First-principles data

diamond-cubic Ge in Fd-3m by Tersoff (force field) => G$_{Hill}$ 57.92 GPa, Hill-averaged Young's modulus 138.5 GPa, elastic constant C$_{11}$ 138.3 GPa, elastic constant C$_{12}$ 44.65 GPa, elastic constant C$_{44}$ 66.79 GPa, Hill-averaged Poisson ratio 0.196 [expt.: shear modulus 52 GPa (300 K, sqrt(C44(C11-C12)/2) from single-crystal constants), Young's modulus 133 GPa (polycrystal, 298 K), C11 128.53 GPa (single crystal, 293 K, high purity), C12 48.3 GPa (single crystal, 300 K), C44 67 GPa (diamond, single crystal), Poisson's ratio 0.26 (diamond, 300 K)]
Zn$_{2}$SiGeP$_{4}$ in Pc by MACE-MPA-0 (machine-learned potential) => G$_{Hill}$ 39.88 GPa, Hill-averaged Young's modulus 102.8 GPa, Hill-averaged Poisson ratio 0.288, longitudinal wave velocity of the polycrystalline aggregate 6.053 km s⁻¹, transverse elastic wave velocity in the polycrystal 3.300 km s⁻¹, Debye temperature Θ$_{D}$ from the average sound velocity 402.8 K
HgZnSTe in R3m by PET-OMat-S (machine-learned potential) => G$_{Hill}$ 16.97 GPa, Hill-averaged Young's modulus 45.06 GPa, elastic constant C$_{11}$ 65.07 GPa, elastic constant C$_{12}$ 28.88 GPa, elastic constant C$_{13}$ 29.76 GPa, elastic constant C$_{33}$ 88.60 GPa
In$_{3}$GaNAs$_{3}$ in Pmm2 by PET-OMAD-S (machine-learned potential) => G$_{Hill}$ 30.12 GPa, Hill-averaged Young's modulus 78.81 GPa, Hill-averaged Poisson ratio 0.308, Vickers hardness (empirical model) 4.549 GPa, longitudinal wave velocity of the polycrystalline aggregate 4.310 km s⁻¹, transverse elastic wave velocity in the polycrystal 2.270 km s⁻¹
TiAl2NbCo8 in R3m by MACE-MPA-0 (machine-learned potential) => G$_{Hill}$ 67.17 GPa, Hill-averaged Young's modulus 179.8 GPa, elastic constant C$_{11}$ 279.8 GPa, elastic constant C$_{12}$ 144.7 GPa, elastic constant C$_{13}$ 131.8 GPa, elastic constant C$_{33}$ 295.6 GPa
InN in F-43m by PET-OMAD-S+D3(BJ) (machine-learned potential) => G$_{Hill}$ 50.96 GPa, Hill-averaged Young's modulus 136.1 GPa, energy relative to wurtzite 8.74 meV per atom, Hill-averaged Poisson ratio 0.335, Vickers hardness (empirical model) 7.695 GPa, longitudinal wave velocity of the polycrystalline aggregate 5.412 km s⁻¹ [expt.: InN (P63mc): nanoindentation hardness 8.8 GPa (295 K, nanoindentation on the basal faces)]
LaNdH$_{6}$ in R$\bar{3}$m by PET-OMat-S (machine-learned potential) => G$_{Hill}$ 30.93 GPa, Hill-averaged Young's modulus 82.02 GPa, elastic constant C$_{11}$ 160.8 GPa, elastic constant C$_{12}$ 49.24 GPa, elastic constant C$_{13}$ 25.24 GPa, elastic constant C$_{33}$ 186.2 GPa
Mg$_{4}$S$_{2}$SeTe in P3m1 by MACE-MPA-0 (machine-learned potential) => G$_{Hill}$ 16.23 GPa, Hill-averaged Young's modulus 43.67 GPa, elastic constant C$_{11}$ 70.43 GPa, elastic constant C$_{12}$ 37.89 GPa, elastic constant C$_{13}$ 32.39 GPa, elastic constant C$_{33}$ 77.54 GPa
ordered Na$_{0.8}$Li$_{0.2}$F in I4/mmm by PET-MAD-S 1.6 (machine-learned potential) => G$_{Hill}$ 36.09 GPa, Hill-averaged Young's modulus 89.00 GPa, elastic constant C$_{11}$ 99.72 GPa, elastic constant C$_{12}$ 42.39 GPa, elastic constant C$_{13}$ 23.41 GPa, elastic constant C$_{33}$ 122.3 GPa
Ti$_{5}$Mo$_{2}$C$_{3}$N$_{4}$ in Imm2 by PET-OMAD-S (machine-learned potential) => G$_{Hill}$ 155.6 GPa, Hill-averaged Young's modulus 393.5 GPa
ordered Ga$_{0.25}$Sc$_{0.75}$N in P4/mmm by PBE => G$_{Hill}$ 139.8 GPa, Hill-averaged Young's modulus 338.6 GPa, elastic constant C$_{11}$ 398.0 GPa, elastic constant C$_{12}$ 61.79 GPa, elastic constant C$_{13}$ 123.5 GPa
InGa2AlSb4 in P1, P1 order with 80% unlike pairs by PET-OMat-S (machine-learned potential) => G$_{Hill}$ 24.50 GPa, Hill-averaged Young's modulus 61.89 GPa, frequency of the highest optical mode at Γ in the computed cell 291.3 cm^-1, ΔE vs. Cm order -1.161 meV per atom
InSb3Se2Te4 in Pm by PET-OMat-S+D3(BJ) (machine-learned potential) => G$_{Hill}$ 17.89 GPa, Hill-averaged Young's modulus 46.82 GPa
cadmium monoxide (CdO) in Fm$\bar{3}$m by PBEsol => G$_{Hill}$ 48.49 GPa, Hill-averaged Young's modulus 131.0 GPa, Hill-averaged Poisson ratio 0.351, longitudinal wave velocity of the polycrystalline aggregate 5.085 km s⁻¹, transverse elastic wave velocity in the polycrystal 2.435 km s⁻¹, Debye temperature Θ$_{D}$ from the average sound velocity 346.4 K [expt.: Debye temperature 450 K]
wurtzite InP in P63mc by PBE+D3(BJ) => G$_{Hill}$ 31.00 GPa, Hill-averaged Young's modulus 80.09 GPa, elastic constant C$_{11}$ 108.8 GPa, elastic constant C$_{12}$ 47.02 GPa, elastic constant C$_{13}$ 34.38 GPa [expt.: InP (F-43m): shear modulus 33 GPa, Young's modulus 86 GPa]
Ba$_{3}$HfZr$_{2}$O$_{9}$ in P4/mmm by SevenNet-0+D3(BJ) (machine-learned potential) => G$_{Hill}$ 94.27 GPa, Hill-averaged Young's modulus 236.8 GPa, Hill-averaged Poisson ratio 0.256, longitudinal wave velocity of the polycrystalline aggregate 6.511 km s⁻¹, transverse elastic wave velocity in the polycrystal 3.729 km s⁻¹, Debye temperature Θ$_{D}$ from the average sound velocity 500.4 K
VNbN$_{2}$ in P3m1 by MACE-MPA-0 (machine-learned potential) (remark: doubtful: it relaxed to a cell whose proportions differ from the given one's by over 8%) => G$_{Hill}$ 36.82 GPa, Hill-averaged Young's modulus 103.3 GPa, elastic constant C$_{11}$ 243.9 GPa, elastic constant C$_{12}$ 178.9 GPa, elastic constant C$_{13}$ 139.5 GPa, elastic constant C$_{33}$ 209.7 GPa
rubidium hydride (RbH) in Fm$\bar{3}$m, constrained to the KH lattice by PBE => G$_{Hill}$ 11.27 GPa, Hill-averaged Young's modulus 28.90 GPa, elastic constant C$_{11}$ 49.84 GPa, elastic constant C$_{12}$ 8.18 GPa, elastic constant C$_{44}$ 7.28 GPa
vanadium dibromide (VBr$_{2}$) in P$\bar{3}$m1, constrained to the VI$_{2}$ lattice by PET-OMat-S+D3(BJ) (machine-learned potential) => G$_{Hill}$ 7.99 GPa, Hill-averaged Young's modulus 16.80 GPa, elastic constant C$_{11}$ 45.90 GPa, elastic constant C$_{12}$ 4.16 GPa, elastic constant C$_{13}$ -0.60 GPa, elastic constant C$_{33}$ 1.64 GPa
Zn4SSe2Te in P3m1 by SevenNet-0 (machine-learned potential) => G$_{Hill}$ 19.41 GPa, Hill-averaged Young's modulus 52.12 GPa, elastic constant C$_{11}$ 81.72 GPa, elastic constant C$_{12}$ 46.32 GPa, elastic constant C$_{13}$ 36.23 GPa, elastic constant C$_{33}$ 95.71 GPa
TiO2 in P42/mnm, on the lattice of SnO2 by rigid-ion Morse (force field) => G$_{Hill}$ 66.32 GPa, Hill-averaged Young's modulus 165.2 GPa, elastic constant C$_{11}$ 185.0 GPa, elastic constant C$_{12}$ 24.24 GPa, elastic constant C$_{13}$ 89.05 GPa, elastic constant C$_{33}$ 244.9 GPa [expt.: unstrained TiO2 (rutile, P42/mnm): shear modulus 113.1 GPa; unstrained TiO2 (tetragonal): Young's modulus 283 GPa]
γ-GaSe in R3m by PBE+D3(BJ) => G$_{Hill}$ 19.46 GPa, Hill-averaged Young's modulus 48.26 GPa, elastic constant C$_{11}$ 93.73 GPa, elastic constant C$_{12}$ 23.71 GPa, elastic constant C$_{13}$ 11.06 GPa
ordered SnS$_{0.5}$Se$_{0.5}$ in R$\bar{3}$m by PET-OMat-S (machine-learned potential) => G$_{Hill}$ 22.76 GPa, Hill-averaged Young's modulus 59.39 GPa, elastic constant C$_{11}$ 81.29 GPa, elastic constant C$_{12}$ 29.21 GPa, elastic constant C$_{13}$ 42.56 GPa, elastic constant C$_{33}$ 64.34 GPa
yttrium(III) fluoride (YF$_{3}$) in Pm$\bar{3}$m by r²SCAN+SOC => G$_{Hill}$ 30.06 GPa, Hill-averaged Young's modulus 79.93 GPa, elastic constant C$_{11}$ 209.4 GPa, elastic constant C$_{12}$ 12.45 GPa, elastic constant C$_{44}$ 9.58 GPa, Hill-averaged Poisson ratio 0.329